Simulation summary

| Compound | Space group | Case | Method | Remark | Result | experimental value |
|---|---|---|---|---|---|---|
| ordered TiSi0.625Ge0.375 | C2/m, No. 12 | - | MACE-MPA-0 (machine-learned potential) | doubtful | Voigt–Reuss–Hill shear modulus 37.92 GPa; modulus of elasticity (Hill average) 102.4 GPa; Hill-averaged Poisson ratio 0.351; isotropic aggregate V_P 5.705 km s⁻¹; shear sound speed (polycrystalline) 2.736 km s⁻¹; Θ_D (elastic) 369.9 K | - |
| NiPd3Pt4Si8 | Pm, No. 6 | - | MACE-MPA-0 (machine-learned potential) | - | bulk modulus B 169 GPa | - |
| AlMoWTa | F-43m, No. 216 | - | EAM (force field) | - | bulk modulus B 206 GPa | - |
| ordered PbS0.5Se0.5 | P4/mmm, No. 123 | - | PBE | - | D_calc 7.639 g/cm3; average nearest-neighbour interatomic distance 3.055 Å; unit-cell parameter a 4.324 Å; length of lattice vector c 6.109 Å; shortest Pb–X distance (X any atom) 3.055 Å | - |
| Zn2SiGeN4 | Pc, No. 7 | - | r2SCAN | - | unit-cell parameter a 5.111 Å; lattice constant b 5.343 Å; length of lattice vector c 8.135 Å; D_calc 5.514 g/cm3; average nearest-neighbour interatomic distance 1.830 Å; angle β between the conventional lattice vectors a and c 128.8 deg | - |
| TiSSe | - | sheet | r2SCAN | - | density of states within about 0.2 eV of the Fermi energy 0.168 states/eV per atom | - |
| Be2KBO3F2 | R32, No. 155 | under 20 GPa pressure | PBEsol | - | ε_s 5.3 | - |
| CuTi | P4/nmm, No. 129 | -4.5% biaxial strain parallel to (001) | PET-MAD-S 1.6 (machine-learned potential) | - | cell volume per atom 13.7 Å³ per atom | unstrained CuTi (P4/nmm): volume 14.22 Å³/atom (diffraction) |
| Sn2RuPdLa | I-4m2, No. 119 | uniaxial strain ε = -1.6% along [001] | PBEsol | - | cell volume per atom 21.8 Å³ per atom | - |
| ReMoS4 | Cm, No. 8 | - | r2SCAN+rVV10 | - | density of states within about 0.2 eV of the Fermi energy 0.441 states/eV per atom | - |
| GeSe | - | ultrathin sheet, under an in-plane biaxial strain of -1.5% | LDA | - | CBM depth below vacuum 3.59 eV | - |
| Co2Ag2Al3 | Cm | +2% uniaxial strain along [001] | PET-OMat-S (machine-learned potential) | - | strain energy per atom 1.647 meV/atom; σ (uniaxial, tension positive) 1.754 GPa | - |
| tetragonal SrTiO3 | I4/mcm | +2% uniaxial strain along [001] | HSE06+D3(BJ)-ATM | - | calculated band gap 3.49 eV | unstrained SrTiO3 (perovskite, I4/mcm): band gap 3.26 eV (single crystal, 3 K, optical absorption) |
| ordered NiGe0.25Si0.75 | P21, No. 4 | -4.5% biaxial strain parallel to (001) | PBE | - | cell volume per atom 12.3 Å³ per atom | - |
| YMn8Zn3 | I41/amd | - | PBE | - | net magnetization 0.43 μB/atom | - |
| ScGe2SbS5 | P3m1 | - | r2SCAN+rVV10 | doubtful | electron effective mass 0.82 m_0 | - |
| Ag2Fe2Si2O7 | Ama2 | - | PBE+U | - | largest single-site spin moment (m_max) 3.720 μ_B | - |
| LaNbO4 | I41/a | +1.5% shear strain between [110] and [001] | PBE | doubtful | directionally averaged hole effective mass (harmonic mean) 2.237 m_0 | - |
| antifluorite Na2Se | Fm-3m, No. 225 | - | PBE | - | lowest q = 0 optical phonon frequency ν_opt (minus sign if imaginary) 154.6 1/cm; average ε_∞ 3.906 | - |
| Sn3CuAu2 | Cmc21, No. 36 | -1% biaxial strain parallel to (001) | PET-OMAD-S (machine-learned potential) | - | strain energy per atom 1.781 meV/atom; average in-plane normal stress (+ tensile, − compressive) -1.363 GPa | - |
| Rh2LiAs | Fm-3m, No. 225 | under 12 GPa pressure | optB88-vdW | - | cell volume per atom 12.3 Å³ per atom | - |
| MnLi2Cl4 | Cmmm, No. 65 | - | PBEsol | - | D_calc 2.612 g/cm3; average nearest-neighbour interatomic distance 2.511 Å; unit-cell parameter a 7.221 Å; lattice constant b 10.27 Å; length of lattice vector c 3.610 Å; average nearest-neighbor distance at the 6-coordinate Mn site 2.497 Å | - |
| In2Na3Cl5 | C2/m, No. 12 | in the unit cell of Na3Ag2Cl5 | PBE | - | calculated minimum direct band gap 2.661 eV | - |
| TaP | Fm-3m, No. 225 | - | MS2 | - | density of states within about 0.2 eV of the Fermi energy 0.649 states/eV per atom | - |
| CdSiMoO6 | P312 | +3.6% uniaxial strain along [1-100] | PBEsol | - | cell volume per atom 11.3 Å³ per atom | - |
| InAlAg2Te4 | I-4, No. 82 | - | r2SCAN | - | cell volume per atom 32.3 Å³ per atom | - |
| TaScO4 | Pc, No. 7 | under 6 GPa pressure | vdW-DF-C09 | - | cell volume per atom 10.3 Å³ per atom | - |
| WCu2S2Se2 | - | ultrathin sheet, under an in-plane biaxial strain of -1.6% | LDA | doubtful | CBM depth below vacuum 4.35 eV | - |
| phenacite-type Ge3N4 | - | uniaxial strain ε = +3.6% along [1-100] | PBEsol | - | length of lattice vector c 3.071 Å; D_calc 5.186 g/cm3; average nearest-neighbour interatomic distance 1.842 Å; minimum first-shell distance around Ge 1.838 Å; distance from Ge to its farthest first-shell neighbor 1.872 Å; mean lateral strain ε_lat -1.051 % | unstrained Ge3N4 (phase not stated): density 5.25 g/cm³ (300 K); unstrained Ge3N4 (β, P63/m): a = 8.032, c = 3.078 Å |
| SnZn4SiO8 | I-4, No. 82 | - | MACE-MPA-0 (machine-learned potential) | - | Voigt–Reuss–Hill shear modulus 33.66 GPa; modulus of elasticity (Hill average) 91.64 GPa; elastic constant C11 133.6 GPa; elastic constant C12 98.81 GPa; elastic constant C13 95.57 GPa; elastic constant C33 142.9 GPa | - |
| Al2CuTi3 | P2/m, No. 10 | +6.75% [001]/[010] shear strain | EAM (force field) | - | strain energy per atom 6.425 meV/atom; stress in shear 1.793 GPa | - |
| LaYTi2O6 | Fm-3m | - | revPBE | - | density of states within about 0.2 eV of the Fermi energy 0.438 states/eV per atom | - |